At the r²SCAN+D3(BJ) level, monoclinic SrMg$_{2}$In$_{3}$Pd$_{2}$ intermetallic [Cm, no. 8] shows a near-Fermi-level density of states (DOS, window half-width ≈ 0.4 eV) of 0.411 states/eV per atom and an excess enthalpy over a mechanical mixture of Immm SrMg$_{5}$Pd$_{2}$ and Immm SrIn$_{5}$Pd$_{2}$ of -72.91 meV per atom.
According to HSE03, Sc2Co3Ir3B4 [Cmmm] has a near-Fermi-level density of states (DOS, window half-width ≈ 0.4 eV) of 0.323 states/eV per atom.
According to rev-vdW-DF2, Ti4TaV3C4 [R3m] has a near-Fermi-level density of states (DOS, window half-width ≈ 0.4 eV) of 0.819 states/eV per atom.
According to r2SCAN, A15 V3Pd [Pm-3n] has a near-Fermi-level density of states (DOS, window half-width ≈ 0.4 eV) of 1.261 states/eV per atom, a Hill-averaged shear modulus G$_{H}$ of 88.80 GPa, a modulus of elasticity (Hill average) of 233.9 GPa, an elastic stiffness constant C$_{11}$ of 384.7 GPa, an elastic stiffness constant C$_{12}$ of 126.9 GPa and an elastic stiffness constant C$_{44}$ of 68.94 GPa.
According to AM05, HfVPt2 [Imma] has a near-Fermi-level density of states (DOS, window half-width ≈ 0.4 eV) of 0.746 states/eV per atom.
At the HSEsol level, monoclinic Sc$_{2}$GeSe [C2/m, no. 12] shows a near-Fermi-level density of states (DOS, window half-width ≈ 0.4 eV) of 0.154 states/eV per atom.
At the HSE06 level, monoclinic La$_{6}$AsPSe$_{4}$ [C2/m, no. 12] shows a near-Fermi-level density of states (DOS, window half-width ≈ 0.4 eV) of 0.380 states/eV per atom.
At the HSE06 level, CuAu-type NiPt shows a near-Fermi-level density of states (DOS, window half-width ≈ 0.4 eV) of 0.362 states/eV per atom, a degree of spin polarisation around E$_{F}$ of -33.59 % and a max. atomic spin moment m$_{s}$ of 1.317 Bohr magnetons. When Ni0.5Pt0.5 (alloy, Fm-3m) is measured, the ordered moment is 0.28 μB (for Ni, magnetic diffuse neutron scattering).
At the r²SCAN+SOC level, orthorhombic NbAu$_{2}$Ga intermetallic [Cmmm, no. 65] shows a near-Fermi-level density of states (DOS, window half-width ≈ 0.4 eV) of 0.501 states/eV per atom.
At the PBEsol+SOC level, monoclinic MnPt$_{2}$Ni$_{2}$ intermetallic [C2/m, no. 12] shows a near-Fermi-level density of states (DOS, window half-width ≈ 0.4 eV) of 1.324 states/eV per atom, a max. atomic spin moment m$_{s}$ of 3.298 Bohr magnetons and a maximum absolute m$_{orb}$ over all atomic sites of 0.038 Bohr magnetons.
At the LDA level, orthorhombic V$_{2}$CN [Amm2, no. 38] shows a near-Fermi-level density of states (DOS, window half-width ≈ 0.4 eV) of 0.474 states/eV per atom.
At the optB88-vdW level, triclinic Sn$_{2}$S$_{2}$SeTe [P1, no. 1] shows a near-Fermi-level density of states (DOS, window half-width ≈ 0.4 eV) of 0.236 states/eV per atom.